Calculated properties

RPBE predicts that Heusler Rh2MnSn in Fm-3m has an enthalpy of formation of -0.4 eV per atom.
B3LYP gives rock salt cesium fluoride in Fm-3m a lattice parameter a of 6.142 Å. In the lab, CsF (Fm-3m) shows a = 6.01 Å (rock-salt, 298 K).
r2SCANh predicts that C15 HfV2 in Fd-3m has an isotropic shear modulus of 59.4 GPa, a tensile modulus (isotropic) of 154 GPa, an isotropic transverse contraction ratio of 0.293, a C11 of 202 GPa, a C12 of 66.9 GPa and a C13 of 90.8 GPa. In experiments on HfV2 (Fd-3m), the Poisson's ratio is 0.37 (300 K, ultrasonic), the C11 is 128 GPa (Laves C15, 200 K) and the C12 is 102 GPa (Laves C15, 200 K).
GGA-PBEsol predicts that cubic Fe2VSn in Fm-3m has a Fe spin moment of 1.23 Bohr magnetons.
RPBE predicts that tetragonal barium titanate has a lattice parameter a of 3.986 Å and a unit-cell parameter c of 4.447 Å. Measurements on it find a = 3.992 Å (perovskite).
DFT-LDA predicts that InNbO4 in P2/c has an isotropic shear modulus of 68.2 GPa, a tensile modulus (isotropic) of 182 GPa, an isotropic transverse contraction ratio of 0.337, a C11 of 268 GPa, a C12 of 163 GPa and a C13 of 158 GPa.
OFR2 gives hexagonal Ti2Ga in P63/mmc a lattice parameter a of 4.480 Å and a unit-cell parameter c of 5.424 Å. Measurements on it find a = 4.514 Å (B8_2 (Ni2In type)).
PBEsol-1/2 predicts that orthorhombic Ag2WO4 (silver tungstate) in Pnn2 (on the r2SCAN structure) has a calculated band gap of 2.8 eV. Measurements on it find an optical gap of 3.22 eV (at an unstated temperature, on a commercial sample).